DFT results

According to HSE06, SrCu2GeS4 (space group I-42m) has a computed least direct gap of 1.97 eV and a computed band gap with spin-orbit coupling of 1.97 eV. In the lab, SrCu2GeS4 (trigonal) shows a band gap of 2.8 eV.

According to PBEsol, B2 AuZn (space group Pm-3m) (compare: structure) has a volume in PBEsol of 15.30 Å³ per atom and a formation energy in PBEsol of -0.227 eV per atom. In experiments on it, the volume is 15.58 Å³/atom (diffraction) and the formation enthalpy is -46.1 kJ/mol (298 K).

At the r2SCAN level, Sr3MgIrO6 (space group R-3c) shows an elongation of the equilibrium shape of 1.24, a flatness of the equilibrium shape of 1, a share of the equilibrium shape on its main form of face of 46 %, a mean surface energy of the equilibrium shape of 1.159 J/m², a formation energy of a 5 nm particle of -2.376 eV per atom and a sphericity of the equilibrium shape of 0.94.

According to r2SCAN+rVV10, Sr2PdZn (space group R3m) has a volume of 33 Å³/atom.

According to r2SCAN+rVV10, AgGa3As2Te2 (space group P-4m2) has a shear modulus of 26 GPa and a Young's modulus of 68 GPa.

At the HSE06 level, BaGa12O19 (space group P63mc) shows a computed band gap of 4.1 eV.

According to HSE06, Sm2CuMnO6 (space group P21/c) (remark: 4f levels left out) has a computed band gap of 2.5 eV.

At the r2SCAN level, the (1-10) BaCa2Au4 surface (space group P-1) (remark: on (1−10), next to Au, Ba and Ca) shows an energy of H2's fragments side by side in r2SCAN of -0.35 eV.

At the r2SCAN+rVV10 level, Sr3SbAs (space group P21/c) shows a bulk modulus of 34 GPa.

According to r2SCAN, the (130) Ba2ZnSi2O7 surface (space group C2/c) has a surface energy of 0.9 J/m2.

At the r2SCAN+rVV10 level, MgHg2S3 (space group Imm2) shows a density of 5.90 g/cm³, an energy above competing phases of 54 meV/atom and a cohesive energy of 2.76 eV/atom.

At the DD-RSH-CAM with spin-orbit coupling level, RbHfF5 (space group Cmce) shows a computed excess of the least direct gap over the band gap by DD-RSH-CAM of 0.03 eV.

At the r2SCAN level, Ni27Si36N (space group Cm) (NSP calculation) shows a formation energy of -0.4 eV/atom.

At the HSE06 level, Na2AgAl3(P2S6)3 (space group C2) shows a computed band gap with spin-orbit coupling of 3.15 eV.

According to r2SCAN, Th2Rh6H (space group Fm-3m) has a bulk modulus of 187 GPa.

At the r2SCAN+rVV10 level, ZrCu (space group Cm) (remark: the magnetic order is undecided) shows a net magnetic moment of 0.0 μB/atom.

At the HSE06 level, AgPS (space group Pnma) shows a computed least direct gap of 1.05 eV and a computed band gap with spin-orbit coupling of 0.88 eV.

According to r2SCAN+U, with HSE06's ε∞, hübnerite (MnWO4) has a highest vibration at Γ, with the longitudinal shift of 887 cm⁻¹.

According to r2SCAN, the (112) surface of Fe5Ni3 (space group P4/mmm) has a work function of 5.0 eV.

According to r2SCAN+rVV10, YPt2Sn (space group P63/mmc) has a net magnetic moment of 0.0 μB/atom.

At the r2SCANh level, HgTi8Sn15O32 (space group Cm) shows a computed band gap of 1.7 eV.

At the r2SCAN level, BaCuSb (space group P63/mmc) shows a shear modulus of 32 GPa and a Young's modulus of 80 GPa.

According to PBEsol, Ti6CO2 (space group P-31m) has a volume of 12 Å³/atom.

According to r2SCAN+rVV10, a neutral vacancy on the Zn sublattice in ordered ZnSnSb0.5P1.5 (space group C2) has a change of the net moment by a vacancy of 0.00 μB.